Simulation summary

With PBE0, we obtain for Ni3P [I-4] a length of lattice vector a of 8.837 Å and a lattice parameter c of 4.315 Å. Experiment gives it a = 8.95, c = 4.385 Å (diffraction).
Calculations on wolframite-type ZnWO4 with r²SCAN, corrected for spin-orbit coupling yield a theoretical smallest valence-to-conduction band separation at the same k-point of 3.33 eV.
With optB88-vdW, we obtain for spinel CdCr2O4 [Fd-3m] a spin moment of chromium of 2.38 μ_B.
With MS2, we obtain for gamma-CuI a rigidity modulus μ of the isotropic aggregate of 16.2 GPa, an isotropic modulus of elasticity E of 43.4 GPa, a Poisson's ratio (polycrystalline average) of 0.336, a second-order elastic constant C11 of 56.7 GPa, a second-order elastic constant C12 of 37.9 GPa and a second-order elastic constant C13 of 37.9 GPa. Measurements on it find a C11 of 45.1 GPa (sphalerite) and a C12 of 30.7 GPa (sphalerite).
Calculations on antifluorite Li2S with PBE yield a heat of formation of -1.35 eV atom⁻¹. In the lab, it shows a formation enthalpy of -441.4 kJ/mol (298.15 K).
Calculations on ZnCo2O4 [Fd-3m] with r²SCAN+D3 yield a length of lattice vector a of 8.040 Å. Measurements on it find a = 8.047 Å (spinel).
With r2SCAN, we obtain for VOCl [Pmmn] a theoretical smallest valence-to-conduction band separation at the same k-point of 0.95 eV. Experiment gives VOCl (Pmmn) a band gap of 2.0 eV (orthorhombic layered oxyhalide (FeOCl type), optical absorption).
Calculations on TiBr2 [P-3m1] with rev-vdW-DF2 yield a heat of formation of -1.11 eV atom⁻¹. As measured, it has a formation enthalpy of -405.43 kJ/mol, or -1.4007 eV/atom (powder, 298 K).
Calculations on L21 Ru2VGe with BEEF-vdW yield a theoretical VBM–CBM gap of 0.00 eV.
Calculations on alpha-La with r2SCAN yield a B0 of 23 GPa. In the lab, it shows a bulk modulus of 24.3 GPa (298 K, isothermal).
Calculations on LaIr2 [Fd-3m] with r²SCANh yield a heat of formation of -0.82 eV atom⁻¹.
Calculations on TiCl4 [P21/c] with r²SCAN-L yield a length of lattice vector a of 9.770 Å, a unit-cell edge length b of 6.539 Å, a lattice parameter c of 9.796 Å and a unit cell parameter beta of 101.99 °.
Calculations on calcite CaCO3 [R-3c] with r²SCAN0 yield a heat of formation of -2.47 eV atom⁻¹. Measurements on CaCO3 (R-3c) find a formation enthalpy of -1207.6 kJ/mol (298 K).
Calculations on Th3P4-type La3Se4 with BLYP yield a length of lattice vector a of 9.310 Å. Measurements on it find a = 9.06 Å (diffraction).
Calculations on BaCrO4 [Pnma] with B3LYP yield a heat of formation of -2.48 eV atom⁻¹. In the lab, it shows a formation enthalpy of -1428 kJ/mol, or -2.4667 eV/atom (298 K).
Calculations on zinc blende AlP with r²SCAN0 yield a length of lattice vector a of 5.463 Å. As measured, it has a = 5.462 Å.
With HISS, we obtain for LaFeO3 perovskite [Pnma] (on the r2SCAN+U structure) a theoretical smallest valence-to-conduction band separation at the same k-point of 4.61 eV.
Calculations on Cs2ZnSn3Se8 [P212121] (on the r2SCAN+rVV10 structure) with HSE06 yield a theoretical VBM–CBM gap of 2.01 eV. As measured, it has a band gap of 2.12 eV (orthorhombic).
With r²SCAN+D4, we obtain for tetragonal BiOBr [P4/nmm] a length of lattice vector a of 3.919 Å and a lattice parameter c of 8.274 Å. Measurements on BiOBr (P4/nmm) find a = 3.928, c = 8.116 Å (tetragonal).
Calculations on luberoite (Pt5Se4) with optB88-vdW yield a length of lattice vector a of 6.684 Å, a unit-cell edge length b of 4.691 Å, a lattice parameter c of 11.330 Å and a unit cell parameter beta of 101.47 °. When Pt5Se4 (P21/c) is measured, a = 6.577, b = 4.61, c = 11.122 Å (X-ray diffraction, on the paper's own axes).
Calculations on B1 KBr with PBE (remark: of the electrons alone, at long wavelengths) yield a real part of the refractive index of 1.58 and a double refraction of 0.000. In the lab, KBr (Fm-3m) shows a refractive index of 1.539 (at 1701.2 nm, 295.15 K).
Calculations on orthorhombic SiP with vdW-DF-cx yield a theoretical VBM–CBM gap of 1.06 eV. Experimentally, SiP (Cmc21) has a band gap of 1.71 eV.
Calculations on chalcopyrite AgGaSe2 [I-42d] with HSEsol (remark: of the electrons alone, at long wavelengths) yield a real part of the refractive index of 2.67 and a double refraction of 0.0260. In experiments on it, the refractive index is 2.57 (chalcopyrite) and the size of the birefringence is 0.033 (single crystal, negative (ne < no)).
With r²SCAN0, we obtain for HgCr2S4 [Fd-3m] (on the r2SCAN structure) a theoretical VBM–CBM gap of 1.93 eV. When it is measured, the optical gap is 1.4 eV (spinel, 298 K).